LDA gives Cd3 O6 Sc2 (space group R3m) a volume of 13.7 Å³/atom.

When C (Fd-3m) is measured, the volume is 5.67 Å³/atom (293 K, diffraction). PBE+SOC gives C (carbon) (space group Fd3̄m) a volume of 5.8 Å³/atom.

When unstrained BN (F-43m) is measured, the volume is 5.91 Å³/atom (diffraction). PET-OMAD-S (machine-learned potential) predicts that wurtzite boron nitride ((0001) in-plane biaxial strain of +1.5%) has a volume of 6.0 Å³/atom.

PET-MAD-S 1.6 (machine-learned potential) predicts that O6 Pb1 Sr1 Ti2 (space group P4/mmm) ((001) in-plane biaxial strain of -0.75%) has a volume of 11.9 Å³/atom.

WC gives N2 Nb1 Zr1 (space group Imma) a volume of 11.3 Å³/atom.

r2SCAN predicts that Al1 Ga1 In2 Se6 (space group Cm) has a volume of 24.6 Å³/atom.

PET-MAD-S 1.6 (machine-learned potential) predicts that Hg2 Mg1 Se6 Zn3 (space group Cc) has a volume of 25.4 Å³/atom.

rev-vdW-DF2 gives Al3 B5 N8 (space group Pmm2) a volume of 10.7 Å³/atom.